DFT results

PdCrO4 (I41md), V substituting for Cr, 1 in 4 | DFT (r2SCAN) | unit cell dimension a: 6.343 Å | length of lattice vector c: 6.002 Å | doped-site bond distance d_avg, averaged over the 6 nearest neighbours: 1.889 Å | change in average atomic volume: 0.662 %
CuV₂F₁₂, two-dimensional crystal | hybrid DFT (HSE06) | unit cell dimension a: 5.290 Å | lattice parameter b: 5.265 Å | thickness d from the bottommost to the topmost atom: 7.078 Å
SrAlSiN₃ (#4) | DFT (r2SCAN) | unit cell dimension a: 5.692 Å | lattice parameter b: 5.160 Å | length of lattice vector c: 5.726 Å
Ta₄V₅WC₅ (#156), B at the C position (site 1 of 5), 5% B substitution | DFT (r2SCAN) | unit cell dimension a: 3.010 Å | length of lattice vector c: 23.42 Å | doped-site bond distance d_avg, averaged over the 6 nearest neighbours: 2.114 Å | change in average atomic volume: 0.200 %
HfZrN2 (P-6m2), Pb substituting for Hf, 1 in 9 | DFT (r2SCAN) | unit cell dimension a: 3.191 Å | length of lattice vector c: 5.478 Å | doped-site bond distance d_avg, averaged over the 6 nearest neighbours: 2.501 Å | change in average atomic volume: 2.471 %
L12 TiPd₃, Si at the Pd position, site fraction 1/24 | DFT (r2SCAN) | unit cell dimension a: 3.892 Å | doped-site bond distance d_avg, averaged over the 12 nearest neighbours: 2.741 Å | change in average atomic volume: -0.045 %
MgYSc₄Se₈ (#160), S at the Se position (next to 1 Mg and 3 Sc), site fraction 1/16 | DFT (r2SCAN) | unit cell dimension a: 7.937 Å | length of lattice vector c: 19.73 Å | doped-site bond distance d_avg, averaged over the 4 nearest neighbours: 2.592 Å | change in average atomic volume: -0.856 %
ZrCrGe (#157) | DFT (r2SCAN) | unit cell dimension a: 6.842 Å | length of lattice vector c: 3.774 Å
BaMgPH (P4/nmm) | hybrid DFT (HSE06) | unit cell dimension a: 4.311 Å | length of lattice vector c: 9.467 Å | D_calc: 3.655 g/cm^3 | mean nearest-neighbor separation: 2.624 Å | average distance d_avg from Ba to the 4 nearest atoms: 2.648 Å
CsNaSe (#129) | DFT (r2SCAN) | unit cell dimension a: 4.990 Å | length of lattice vector c: 8.124 Å; vs measured: a = 4.99, c = 8.087 Å (diffraction)
LiLa2RuO6 (C2/m), Mn substituting for Ru, 1 in 4 | DFT (r2SCAN) (remark: not the ground state) | unit cell dimension a: 9.565 Å | lattice parameter b: 5.471 Å | length of lattice vector c: 5.585 Å | doped-site bond distance d_avg, averaged over the 6 nearest neighbours: 1.896 Å | change in average atomic volume: -1.652 %
AgCu₂PS₄ (#31), Hf at the Cu position, 12.5% Hf substitution | DFT (PBEsol) | unit cell dimension a: 7.485 Å | lattice parameter b: 6.139 Å | length of lattice vector c: 6.429 Å | doped-site bond distance d_avg, averaged over the 4 nearest neighbours: 2.470 Å | change in average atomic volume: 2.876 %
rhombohedral BiFeO3 (R3c), Cl substituting for O, 1 in 18 | DFT (PBEsol) | unit cell dimension a: 5.616 Å | length of lattice vector c: 14.14 Å | doped-site bond distance d_avg, averaged over the 4 nearest neighbours: 2.678 Å | change in average atomic volume: 6.223 %
L12 Ni₃Ge, Ga at the Ge position, site fraction 1/8 | DFT (r2SCAN) | unit cell dimension a: 3.533 Å | doped-site bond distance d_avg, averaged over the 12 nearest neighbours: 2.504 Å | change in average atomic volume: 0.013 %
rock-salt indium phosphide (#225), As at the P position, site fraction 1/27 | DFT (r2SCAN) | unit cell dimension a: 5.503 Å | doped-site bond distance d_avg, averaged over the 6 nearest neighbours: 2.808 Å | change in average atomic volume: 0.386 %
MgAg₅Zn (#123) | DFT (r2SCAN) | unit cell dimension a: 4.145 Å | length of lattice vector c: 7.293 Å
Nb6VPd (I4/mmm) | DFT (r2SCAN) | unit cell dimension a: 4.606 Å | length of lattice vector c: 12.88 Å | D_calc: 8.684 g/cm^3 | mean nearest-neighbor separation: 2.784 Å | shortest interatomic distance: 2.779 Å
YSc₄Hf (#38), Ti at the Y position, site fraction 1/6 | DFT (r2SCAN) | unit cell dimension a: 5.193 Å | lattice parameter b: 3.312 Å | length of lattice vector c: 17.47 Å | doped-site bond distance d_avg, averaged over the 12 nearest neighbours: 3.250 Å | change in average atomic volume: -1.905 %
Au₂ZnAt₄ (#111), Hg at the Au position, site fraction 1/8 | DFT (PBEsol) | unit cell dimension a: 6.527 Å | length of lattice vector c: 6.079 Å | doped-site bond distance d_avg, averaged over the 4 nearest neighbours: 3.079 Å | change in average atomic volume: 2.256 %
CaCuAs (#187) | DFT (r2SCAN) | unit cell dimension a: 4.104 Å | length of lattice vector c: 4.144 Å
PrAgPb (#186) | DFT (PBEsol) (remark: not the ground state) | unit cell dimension a: 4.828 Å | length of lattice vector c: 7.558 Å | D_calc: 9.928 g/cm^3 | mean nearest-neighbor separation: 2.960 Å | shortest interatomic distance: 2.861 Å
RbBeI3 (C2/m) | hybrid DFT (HSE06) | unit cell dimension a: 12.93 Å | lattice parameter b: 10.25 Å | length of lattice vector c: 6.284 Å
BaNi₂SnSb (#129), Mg at the Sn position, 25% Mg substitution | DFT (r2SCAN) | unit cell dimension a: 4.557 Å | length of lattice vector c: 10.51 Å | doped-site bond distance d_avg, averaged over the 4 nearest neighbours: 2.714 Å | change in average atomic volume: -0.220 %
Cs3Ag3P2 (R-3m) | DFT (r2SCAN) | unit cell dimension a: 6.398 Å | length of lattice vector c: 21.57 Å